We ran DFT (r2SCAN) on GeIrF6 [R-3] and found that its V/N is 12.8 Å³/atom.
We ran hybrid DFT (HSE06) on Sn3Si5GeC3 [Cm] and found that its V/N is 18.1 Å³/atom.
When Ga4NAs2Sb [I-4, tetragonal] is calculated with DFT (PBEsol), the elastic stiffness c44 is 54.39 GPa, the Poisson's ratio (Voigt–Reuss–Hill average) is 0.273, the HV (empirical estimate) is 6.362 GPa, the longitudinal wave speed cL in a polycrystal is 4.856 km s⁻¹, the polycrystalline shear wave velocity is 2.712 km s⁻¹ and the θD from elastic constants is 328.7 K.
We ran DFT (PBEsol) on ordered Mg0.5Zn0.5KH3 [Fm-3m, cubic] and found that its E_f is -0.19 eV atom⁻¹.
When ZrSnPtS6 [P3m1] is calculated with r2SCAN+D3(BJ), the hole effective mass (harmonic mean over directions) is 1.396 mₑ.
We ran DFT (PBEsol) on ordered PbSnSe0.5S0.5Te [P2/m, monoclinic] and found that its V/N is 29.0 Å³/atom.
We ran DFT (PBEsol) on AgCsPo [P4/nmm, tetragonal] (+3% biaxial strain in (001), no Poisson relaxation) (remark: without LO-TO splitting) and found that its highest-frequency Γ mode without LO–TO splitting is 84 cm^-1.
We ran DFT (r2SCAN) on Cd3Hg2SeTe4 [R3m] (-2.4% biaxial strain in the (10-10) plane) and found that its strain energy is 7.697 meV/atom and its mean in-plane stress (negative in compression) is -1.506 GPa.
We ran PBEsol+DMFT on Bi2Ni2LaBa [P-3m1, trigonal] (remark: doubtful: differences from other cells or methods may come from unequal k-meshes, smearings or other settings) and found that its QP mass enhancement is 1.445.
We ran DFT (r2SCAN) on Au2BaO4 [I41/a, tetragonal] and found that its length of lattice vector a is 6.473 Å, its lattice constant c is 10.27 Å, its mass density is 9.189 g/cm³ and its average nearest-neighbor distance is 2.114 Å. As measured, it has a = 6.43 Å (single crystal, single-crystal X-ray diffraction).
We ran DFT (r2SCAN) on ordered Ga0.5Al0.5P0.5Sb0.5 [Pmm2, orthorhombic] and found that its longitudinal wave speed cL in a polycrystal is 5.422 km s⁻¹, its polycrystalline shear wave velocity is 3.143 km s⁻¹ and its θD from elastic constants is 357.5 K.
We ran r2SCAN+D3(BJ) on Ga2MoVHf2 [P-4m2, tetragonal] and found that its V/N is 16.7 Å³/atom.